First-principles data

Experiment gives Cr (Im-3m) a bulk modulus of 160.1 GPa (293 K). When α-chromium is calculated with PBE, the bulk elastic modulus is 260 GPa.

We ran vdW-DF-C09 on AgCd in Pm-3m and found that its bulk elastic modulus is 103 GPa.

When TlCsIBr in P4/mmm is calculated with LDA, the bulk elastic modulus is 18 GPa.

We ran EAM (force field) on CuNi2Co in P3m1 and found that its bulk elastic modulus is 149 GPa.

When RhFe4 in R-3m is calculated with PET-OMat-S (machine-learned potential), the bulk elastic modulus is 122 GPa.

When HfNbTi2O8 in Pmmm is calculated with MACE-MPA-0 (machine-learned potential), the bulk elastic modulus is 204 GPa.

When InHf3N4 in Pm-3m is calculated with r²SCAN, the bulk elastic modulus is 238 GPa.

We ran PBEsol+D3(BJ) on MgCdHgTe3 in P3m1 and found that its bulk elastic modulus is 44 GPa.

We ran PET-OMAD-S (machine-learned potential) on Li7Ge2 in Cmmm (on the lattice of Li7Sn2) and found that its bulk elastic modulus is 16 GPa.

We ran r²SCAN on WHf in Cmmm and found that its bulk elastic modulus is 190 GPa.

Experimentally, TaP (I41md) has a bulk modulus of 225 GPa (synchrotron XRD in a diamond anvil cell). We ran PBEsol on tantalum phosphide in P-6m2 and found that its bulk elastic modulus is 216 GPa.

We ran PET-OMat-S (machine-learned potential) on NiPtCoFe in Pmmm and found that its bulk elastic modulus is 179 GPa.

When ZnWO3 in C2/m is calculated with r²SCAN, the bulk elastic modulus is 173 GPa.

When Mo2W2NbSi10 in Fmmm is calculated with PET-OMAD-S (machine-learned potential), the bulk elastic modulus is 198 GPa.

We ran PET-OMat-S (machine-learned potential) on Zn2Mg2S3Te in P3m1 and found that its bulk elastic modulus is 51 GPa.

Measurements on Cu (Fm-3m) find a bulk modulus of 133 GPa (298 K). We ran PET-MAD-S 1.6 (machine-learned potential) on copper and found that its bulk elastic modulus is 132 GPa.